{"formula": "LiCa2AgBr6", "sg": "R3", "xc": "r²SCAN", "remark": "without LO-TO splitting", "maximum zone-center phonon frequency (no LO-TO splitting) [1/cm]": 228}
{"formula": "SrSn3Se4", "sg": "Cmmm", "xc": "CAM-B3LYP", "calculated smallest direct gap [eV]": 2.555}
{"formula": "As5P3", "sg": "P1", "xc": "HSE06+D3(BJ)", "remark": "doubtful: it includes the strain energy of another functional's geometry", "enthalpy of formation [eV atom⁻¹]": 0.08}
{"formula": "MoW2VSi8", "sg": "P4/mmm", "xc": "GGA-PBEsol", "mean density of states in a window of roughly ±0.4 eV centred on EF [states/eV per atom]": 0.230, "polycrystalline shear modulus in the Voigt-Reuss-Hill approximation [GPa]": 181.9, "Young's modulus E in the Hill approximation [GPa]": 426.6, "elastic constant C11 [GPa]": 376.1, "elastic constant C12 [GPa]": 151.4, "elastic constant C13 [GPa]": 97.16}
{"formula": "ZnAgYLa", "sg": "F-43m", "xc": "GGA-PBEsol", "elastic Debye temperature θD [K]": 213.6}
{"formula": "In3Cu3Pd2", "sg": "P-62m", "case": "in the Pd2Au3In3 lattice", "xc": "GGA-PBEsol", "lowest Γ-point phonon frequency excluding acoustic modes (imaginary reported as negative) [1/cm]": 52.44}
{"formula": "TaTl3Se4", "sg": "I-43m", "xc": "WC", "volume per atom [Å3/atom]": 29.6}
{"formula": "NbMoY2Si2", "sg": "P-4m2", "xc": "PET-OMat-S (machine-learned potential)", "lowest Γ-point phonon frequency excluding acoustic modes (imaginary reported as negative) [1/cm]": 125.4}
{"formula": "Mn3Mg3Se4Te2", "sg": "P3m1", "xc": "CHGNet 0.3.0+D3(BJ) (machine-learned potential)", "remark": "not the ground state", "lowest Γ-point phonon frequency excluding acoustic modes (imaginary reported as negative) [1/cm]": 17.22}
{"formula": "zinc-blende HgTe", "case": "(001) in-plane biaxial strain of +1.2%", "xc": "CAM-B3LYP", "remark": "doubtful: the run may have ended in a false, metastable or unconverged electronic or spin state", "volume per atom [Å3/atom]": 35.7, "experiment": "unstrained HgTe (F-43m): volume 34.01 Å³/atom (diffraction)"}
{"formula": "HgGaSe2", "sg": "R-3m", "xc": "PET-OMAD-S (machine-learned potential)", "lowest Γ-point phonon frequency excluding acoustic modes (imaginary reported as negative) [1/cm]": 65.36}
{"formula": "Be2LiNa3S4", "sg": "Cm", "xc": "optB88-vdW", "remark": "doubtful: it includes the strain energy of another functional's geometry", "excess enthalpy over a mechanical mixture of Ibam Na2BeS2 and Ibam Li2BeS2 [meV/atom]": 13.88}
{"formula": "AuRhO2", "sg": "P63/mmc", "xc": "N12", "electron effective mass m* [m₀]": 0.55}
{"formula": "In5PSb4", "sg": "R3m", "xc": "HSE", "volume per atom [Å3/atom]": 33.1}
{"formula": "CaBiS2Cl", "sg": "C2/m", "xc": "r²SCAN", "low-frequency dielectric constant": 18.7}
{"formula": "Mo2VTiO6", "sg": "R3", "case": "biaxially strained by +3.6% in the (0001) plane, cell otherwise fixed", "xc": "GAM", "mean density of states in a window of roughly ±0.2 eV centred on EF [states/eV per atom]": 0.450, "near-EF spin polarization [%]": 53.43, "maximum spin magnetic moment on a single atom [μB]": 1.810}
{"formula": "SnGeSi8", "sg": "Cm", "xc": "r²SCAN", "electron effective mass m* [m₀]": 0.25}
{"formula": "Ga7As6Bi", "sg": "I-4m2", "xc": "GGA-PBEsol", "bulk modulus [GPa]": 63}
{"formula": "In2V6N", "sg": "Fm-3m", "xc": "HSE", "calculated energy gap [eV]": 0.00}
{"formula": "ZrBaSb2O8", "sg": "P-3m1", "xc": "GGA-PBEsol", "enthalpy of formation [eV atom⁻¹]": -2.04}
{"formula": "Ca2AgCd", "sg": "P4/mmm", "xc": "HSE", "lowest Γ-point phonon frequency excluding acoustic modes (imaginary reported as negative) [1/cm]": 32.26}
{"formula": "AlSc2CaO", "sg": "P4/mmm", "xc": "HSE", "enthalpy of formation [eV atom⁻¹]": -1.36}
{"formula": "FeMnCa4N4", "sg": "Cm", "xc": "GGA-PBEsol", "remark": "not the ground state", "crystal density [g/cc]": 3.671, "mean distance to the closest neighbouring atom [Å]": 2.028, "lattice parameter a [Å]": 10.68, "b lattice parameter [Å]": 4.926, "lattice parameter c [Å]": 6.545, "β (conventional cell) [deg]": 120.7}
{"formula": "OsGaAl", "sg": "I4mm", "xc": "vdW-DF-cx", "remark": "doubtful: it includes the strain energy of another functional's geometry", "enthalpy of formation [eV atom⁻¹]": -0.33}